{"compound": "Hf2Ir3", "space_group": "I4/mmm", "method": "rSCAN", "remark": "doubtful: it includes the strain energy of another functional's geometry", "formation energy [eV per atom]": -0.8}
{"compound": "Au2InSn", "space_group": "P-6m2", "system": "1/1 superlattice", "method": "r2SCAN+D3(BJ)-ATM", "formation energy [eV per atom]": -0.2}
{"compound": "HfPd", "space_group": "P4/nmm", "method": "rSCAN", "formation energy [eV per atom]": -0.7, "experiment": "HfPd (Cmcm): formation enthalpy = -134.8 kJ/mol (high-temperature mixing calorimetry at 1400 K)"}
{"compound": "Ca4CdPt4Zn", "space_group": "Pmmm", "system": "1/1 superlattice", "method": "PET-OMAD-S (machine-learned potential)", "formation energy [eV per atom]": -0.8}
{"compound": "CoHf2Sb", "space_group": "P21/m", "method": "r2SCAN+rVV10", "formation energy [eV per atom]": -0.5}
{"compound": "GeHf2", "space_group": "I4/mcm", "method": "PET-MAD-S 1.6 (machine-learned potential)", "formation energy [eV per atom]": -0.7}
{"compound": "LiNbPbRu", "space_group": "F-43m", "method": "r2SCAN", "formation energy [eV per atom]": -0.2}
{"compound": "CaGeIrPtSi", "space_group": "Pmm2", "system": "1/1 superlattice", "method": "rMS-RPBEl", "remark": "doubtful: it includes the strain energy of another functional's geometry", "formation energy [eV per atom]": -0.8}
{"compound": "Li2TaNbO4", "space_group": "P-6m2", "system": "1 + 1 superlattice", "method": "HSE06", "formation energy [eV per atom]": -2.5}
{"compound": "LaLuO8V2", "space_group": "P2/c", "system": "2/2 superlattice", "method": "SCAN+rVV10", "remark": "doubtful: it includes the strain energy of another functional's geometry", "formation energy [eV per atom]": -3.3}
{"compound": "InNb2Ta", "space_group": "P2/c", "system": "2/2 superlattice", "method": "r2SCAN+SOC", "remark": "doubtful: it includes the strain energy of another functional's geometry", "formation energy [eV per atom]": 0.2}
{"compound": "In8S2SeTe", "space_group": "Pmm2", "system": "1/1 superlattice", "method": "HSE06", "formation energy [eV per atom]": -0.3}